Calculated properties

Task: estimate the PET-OMat-S (machine-learned potential) result for rock-salt TiN (space group Fm-3m).
Answer: cell volume per atom 9.6 Å^3/atom
When TiN (Fm-3m) is measured, the volume is 9.51 Å³/atom (diffraction).

Task: estimate the PBEsol result for rock-salt SnAs (space group Fm-3m) (at 1.5 GPa).
Answer: cell volume per atom 22.8 Å^3/atom

Task: estimate the PW91 result for LiBO2 (space group I-42d) (+0.75% biaxial strain in the (001) plane).
Answer: cell volume per atom 7.4 Å^3/atom
As measured, unstrained LiBO2 (P21/c) has a volume of 9.26 Å³/atom (diffraction).

Task: estimate the SCAN result for SnSi₃ (space group P4̄m2).
Answer: cell volume per atom 23.2 Å^3/atom

Task: estimate the r2SCAN result for Ti2AlC MAX phase (space group P63/mmc) (+1% biaxial strain in the (0001) plane).
Answer: cell volume per atom 14.1 Å^3/atom

Task: estimate the GFN1-xTB (tight binding) result for CuAu-ordered AlGaAs2 (space group P-4m2).
Answer: cell volume per atom 22.8 Å^3/atom

Q: What does PET-OMat-S (machine-learned potential) give for Ag₂ZnGe (space group F4̄3m)?
A: The cell volume per atom is 17.6 Å^3/atom.

Task: estimate the Stillinger-Weber (force field) result for zinc-blende CdTe (space group F4̄3m) (+3% uniaxial strain parallel to [001]).
Answer: cell volume per atom 34.8 Å^3/atom
In the lab, unstrained CdTe (F-43m) shows a volume of 34.01 Å³/atom (diffraction).

Q: What does LDA give for D022 NbAl₃?
A: The cell volume per atom is 15.3 Å^3/atom.

Q: What does LDA give for FeSi-type RuSi (space group P2₁3)?
A: The cell volume per atom is 12.7 Å^3/atom.

Q: What does PET-OMAD-S (machine-learned potential) give for rutile GeO2 (space group P42/mnm) (at 8 GPa)?
A: The cell volume per atom is 9.1 Å^3/atom.
As measured, GeO2 (P42/mnm) at ambient pressure has a volume of 9.22 Å³/atom (diffraction).

Task: estimate the PBEsol result for Cs₂PbCl₆ (space group Fm3̄m).
Answer: cell volume per atom 31.4 Å^3/atom
As measured, Cs2PbCl6 (Fm-3m) has a volume of 31.38 Å³/atom (diffraction).

Task: estimate the PBEsol result for 4H-ZnS (space group P63mc).
Answer: cell volume per atom 19.2 Å^3/atom
Measurements on it find a volume of 19.81 Å³/atom (4-layer polytype, diffraction).

Q: What does PET-OMat-S (machine-learned potential) give for wurtzite BN?
A: The cell volume per atom is 6.0 Å^3/atom.
When BN (F-43m) is measured, the volume is 5.91 Å³/atom (diffraction).

Q: What does PET-MAD-S 1.6 (machine-learned potential) give for AlB2-type HfB2 (space group P6/mmm) (at 5 GPa)?
A: The cell volume per atom is 9.5 Å^3/atom.
Measurements on HfB2 (P6/mmm) at ambient pressure find a volume of 9.90 Å³/atom (diffraction).

Q: What does LDA give for A15 V₃Ir (space group Pm3̄n)?
A: The cell volume per atom is 12.9 Å^3/atom.
Experiment gives V3Ir (Pm-3n) a volume of 13.70 Å³/atom (diffraction).